How well do first-principles methods describe C4H4MnN8O2 (P21/c)?

Volume: calculated: r2SCAN+rVV10 10.4 Å³/atom | expt.: 10.94 Å³/atom (293 K, diffraction)